{"compound": "chalcopyrite CdGeP2", "space_group": "I-42d", "method": "HSE06 hybrid DFT", "computed lowest direct band-gap energy E_dir [eV]": 1.724, "median optical transition energy [eV]": 4.858, "measured": "band gap = 1.8 eV (0 K)"}
{"compound": "Cr2Co3Cu", "space_group": "P4/mmm", "method": "GGA-PBEsol", "volume [Å^3/atom]": 10.5}
{"compound": "Sc3RuIr2Al3", "space_group": "P-62m", "method": "PET-OMAD-S (machine-learned potential)", "stiffness matrix element C44 [GPa]": 58.75, "Poisson's ratio from the Hill-averaged bulk and shear moduli": 0.360, "polycrystalline longitudinal sound velocity [km/s]": 4.874, "S-wave velocity of the polycrystalline material [km/s]": 2.281, "Debye temperature ΘD from the average sound velocity [K]": 301.6}
{"compound": "SeTe", "space_group": "C2/m, #12", "method": "r2SCAN+D3(BJ)", "remark": "doubtful", "average Fermi velocity [10⁵ m/s]": 7.089}
{"compound": "InGa2Sb3As6", "space_group": "P3m1", "system": "on the lattice of InGa2Al3As6", "method": "LAK", "density of electronic states g(E) within roughly 0.4 eV on either side of the Fermi level [states/eV per atom]": 0.379}
{"compound": "V3GaC", "space_group": "Pm-3m", "system": "on the lattice of Ti3GaC", "method": "TPSS", "computed bandgap energy [eV]": 0.00}
{"compound": "Co4MoTi5", "space_group": "P4/mmm, #123", "system": "+2.25% biaxial strain in the (001) plane", "method": "EAM (force field)", "volume [Å^3/atom]": 14.9}
{"compound": "Sn2VSe6", "space_group": "C2/m, #12", "method": "r2SCAN+D3(BJ)", "lattice parameter a [Å]": 19.77, "lattice constant b [Å]": 3.705, "lattice parameter c [Å]": 5.945, "density [g cm⁻³]": 5.814, "average nearest-neighbor distance [Å]": 2.610, "angle β between the conventional lattice vectors a and c [°]": 90.26}
{"compound": "PdNi3PtZr", "space_group": "Cm, #8", "system": "Cm order with 42% unlike pairs", "method": "PET-OMat-S (machine-learned potential)", "K0 [GPa]": 189}
{"compound": "Mg6MnO8", "space_group": "Fm-3m", "system": "-0.5% uniaxial strain along [001]", "method": "PBEsol+SOC", "maximum atom-resolved spin moment [μB]": 2.744, "maximum absolute local orbital moment [μB]": 0.017}
{"compound": "PtSn2ZrSe8", "space_group": "P2/m, #10", "method": "DFT-LDA", "remark": "doubtful: it includes the strain energy of another functional's geometry", "ΔEf [eV per atom]": -0.54}
{"compound": "CdHg4Se2Te3", "space_group": "C2/m", "system": "at 1.5 GPa", "method": "PET-MAD-S 1.6 (machine-learned potential)", "volume [Å^3/atom]": 25.9}
{"compound": "zinc-blende TiC", "space_group": "F-43m", "method": "MS-B86bl", "relative energy (rocksalt phase = 0) [meV per atom]": 724.4}
{"compound": "Zr2ScLiO6", "space_group": "R3, #146", "method": "r2SCAN meta-GGA", "effective mass of electrons [m₀]": 2.08}
{"compound": "HgCdS2", "space_group": "Pna21, #33", "system": "+1.5% biaxial strain in the (001) plane", "method": "GGA-PBEsol", "remark": "doubtful: the gap is so narrow that the bands may be inverted", "effective mass of electrons [m₀]": 0.04}
{"compound": "L12 Pd3Fe", "system": "-2.4% uniaxial strain along [110]", "method": "GGA-PBEsol", "density of electronic states g(E) within roughly 0.2 eV on either side of the Fermi level [states/eV per atom]": 0.859, "average Fermi velocity [10⁵ m/s]": 2.784, "degree of spin polarisation around EF [%]": -52.10, "maximum atom-resolved spin moment [μB]": 3.310, "energy relative to the unstrained structure [meV per atom]": 6.657, "σ (uniaxial, tension positive) [GPa]": -6.515, "measured": "unstrained Pd3Fe (Pm-3m): ordered moment = 3 μB (for Fe, neutron diffraction)"}
{"compound": "Al5Cu4Mn", "space_group": "P4/mmm, #123", "method": "r2SCAN meta-GGA", "magnetic moment per atom [μ_B/atom]": 0.24}
{"compound": "PdNi2Zr5", "space_group": "P-4m2, #115", "method": "GGA-PBEsol", "ΔEf [eV per atom]": -0.24}
{"compound": "W8Cu", "space_group": "I4/mmm, #139", "method": "r2SCAN meta-GGA", "ΔEf [eV per atom]": 0.21}
{"compound": "ZrHfI4Cl2", "space_group": "C2, #5", "system": "+1% biaxial strain in the (001) plane", "method": "DFT-LDA", "remark": "doubtful", "density of electronic states g(E) within roughly 0.2 eV on either side of the Fermi level [states/eV per atom]": 0.490}
{"compound": "NbZr2HfS8", "space_group": "I4/mmm, #139", "method": "MACE-MPA-0 (machine-learned potential)", "K0 [GPa]": 104}
{"compound": "ZrHfN2", "space_group": "P-6m2, #187", "method": "MS-PBEl", "volume [Å^3/atom]": 11.8}
{"compound": "Mn4YLaSi4", "space_group": "Cmmm, #65", "method": "optB88-vdW", "computed bandgap energy [eV]": 0.00}
{"compound": "GaY2Sc2N5", "space_group": "R-3m, #166", "method": "GGA-PBEsol", "K0 [GPa]": 191}